hexagonal CrCa3N3H in P6_3/m, hexagonal by r2SCAN+rVV10 => mean atomic volume 13.9 Å3/atom
monoclinic K2WO4 (potassium wolframate) in C2/m, monoclinic by r²SCAN => mean atomic volume 18.2 Å3/atom; vs experiment: volume 18.36 Å³/atom (diffraction)
hexagonal CsCdPO4 (cesium cadmium orthophosphate) in P6_3, hexagonal by r²SCAN => mean atomic volume 18.2 Å3/atom; vs experiment: CsCdPO4 (P21): volume 17.27 Å³/atom (100 K, diffraction)
tetragonal AlKSi in P4/nmm, tetragonal by PBE => mean atomic volume 25.5 Å3/atom
cubic Ga3RuHf in Pm-3m, cubic by r²SCAN => mean atomic volume 15.9 Å3/atom
A15 PtV3 in Pm-3n, cubic by PBE => mean atomic volume 13.9 Å3/atom; vs experiment: volume 13.95 Å³/atom (diffraction)
tetragonal ZnSr2Ge2OSe4S2 in P-42_1m, tetragonal by r²SCAN => mean atomic volume 25.3 Å3/atom
monoclinic ZnCuAgCl4 in Pc, monoclinic by r²SCAN => mean atomic volume 24.1 Å3/atom
TlBiO2(NO3)2 in P2221 by r2SCAN+rVV10 => mean atomic volume 11.8 Å3/atom
tetragonal Co2EuP2 in I4/mmm, tetragonal by PBE => mean atomic volume 15.4 Å3/atom
B2 rubidium hydride by r2SCAN+rVV10 => mean atomic volume 22.0 Å3/atom; vs experiment: RbH (Fm-3m): volume 27.50 Å³/atom (diffraction)
trigonal Mg2I3 in P-31m, trigonal by r2SCAN+rVV10 => mean atomic volume 36.9 Å3/atom
tetragonal Ga2MgSc2 in P4/mbm, tetragonal by PBE => mean atomic volume 20.1 Å3/atom; vs experiment: volume 20.07 Å³/atom (293 K, diffraction)
orthorhombic dibarium silicate by r²SCAN => mean atomic volume 16.0 Å3/atom; vs experiment: volume 15.84 Å³/atom (diffraction)
tetragonal AgCa26S27 in I4/mmm, tetragonal by r²SCAN => mean atomic volume 23.0 Å3/atom
orthorhombic Co2Eu2SiN in Immm, orthorhombic by r²SCAN => mean atomic volume 17.4 Å3/atom